Calculated properties

[LDA] TaS2, sheet (remark: doubtful): average DOS within approximately ±0.4 eV of the Fermi level = 0.591 states/eV per atom
[vdW-DF] zinc-blende AlAs in F-43m, (110) surface, 10.0 Å film: surface energy σ = 0.80 J m-2
[PBE] GeSi5 in Imm2, (100) surface, 7.8 Å film, hydrogen-capped: film thickness t between the outermost non-hydrogen atom centers = 5.846 Å, minimum interatomic distance excluding H atoms = 2.355 Å
[PBEsol] Si5C2Ge3 in Cm, B-on-C substitution (site 1 of 2), 1 in 6: substitution energy E_sub = -1.43 eV
[PET-OMat-S (machine-learned potential)] ScTaGe2Te2 in P4mm, neutral Te self-interstitial, 24-atom cell, from the pure elements: E_f = 5.90 eV
[PET-OMat-S (machine-learned potential)] TiNbC2 in R-3m, P substituting for C, 1 in 14: substitution energy E_sub = 1.09 eV
[RPBE] In2AlP2As in P3m1, (11-20) surface, 4.2 Å film: conduction band minimum below the vacuum level = 3.28 eV
[r²SCAN] ScAlO3 (scandium aluminum oxide) in R32, Ge-on-Al substitution, 1 in 8: length of lattice vector a = 5.111 Å, lattice parameter c = 13.61 Å, avg. dopant–NN distance (6 neighbors) = 2.073 Å, relative change in volume per atom = 1.644 %
[optB88-vdW] 2H-SiC (remark: doubtful: it includes the strain energy of another functional's geometry): E_f = -0.27 eV atom⁻¹; vs observed: SiC (F-43m): formation enthalpy -73.1 kJ/mol (give or take 0.033, at 298 K)
[HSE06@PBE] Ge4SSeTe2 in Pm, neutral antisite Se on the Te sublattice (site 1 of 2), under -1.5% of biaxial strain in the (010) plane (on the ordered crystal's own axes), 32-atom cell: calculated maximum bandgap in the neighbourhood of the Fermi energy = 0.388 eV, calculated energy separation between the highest filled and lowest empty states = 0.388 eV
[HSE06@PBE] chalcopyrite InGaP2 in I-42d, (110) surface, 8.0 Å film: conduction band minimum below the vacuum level = 3.75 eV
[r²SCAN] AlPO4 in I-4, neutral Al monovacancy, under -1% of biaxial strain in the (001) plane, 30-atom cell: total spin moment per cell = 3 μB, maximum local spin moment = 0.452 μB
[MACE-MPA-0 (machine-learned potential)] delafossite CuInO2, neutral In monovacancy, 28-atom cell, from the pure elements: E_f = 4.36 eV
[SevenNet-l3i5 (machine-learned potential)] Nb2WVO8 (niobium tungsten vanadium oxide) in Cmm2, (010) surface, 6.8 Å film (remark: not the ground state): surface energy σ = 0.56 J m-2
[LDA] Mo2C (molybdenum carbide) in Pbcn: average DOS within approximately ±0.4 eV of the Fermi level = 0.569 states/eV per atom
[PBE] Cd2STe in P3m1, (11-20) surface, 6.5 Å film (remark: doubtful: it includes the strain energy of another functional's geometry): surface energy σ = 0.18 J m-2
[PBEsol] WMoSi4 (tungsten molybdenum silicide) in Cmme, (110) surface, 5.9 Å film: average DOS within approximately ±0.2 eV of the Fermi level = 0.446 states/eV per atom
[PBE] MgZn3Sn2O8 in R-3m: D_calc = 5.836 g/cm3, mean distance to the closest neighbouring atom = 2.032 Å, length of lattice vector a = 6.175 Å, lattice parameter c = 15.14 Å, average nearest-neighbor distance around Zn (CN = 6) = 2.130 Å, average nearest-neighbor distance around Mg (CN = 6) = 2.109 Å
[PET-OMat-S (machine-learned potential)] TaNbP4 in Cm, (010) surface, 8.2 Å film: surface energy σ = 1.69 J m-2
[PBEsol] GaVC2 in R3m, (11-20) surface, 9.9 Å film: conduction band minimum below the vacuum level = 3.94 eV
[PBEsol] Sc3In2Ga3BAl3N12 in P3: E_f = -0.93 eV atom⁻¹
[HSE06@PBE] SnO (tin oxide) in Pmn2_1, free-standing 2D crystal, 4 layers: conduction band minimum below the vacuum level = 3.20 eV; vs observed: SnO (P4/nmm): electron affinity 3.8 eV (printed film about 4 nm thick, UPS)
[r²SCAN] ZrSnSSe3 in Cm: calculated bandgap energy = 0.61 eV
[r²SCAN] Cr3Si in Pm-3n (remark: doubtful: it includes the strain energy of another functional's geometry): E_f = -0.14 eV atom⁻¹; vs observed: formation enthalpy -30 kcal/mol (298 K)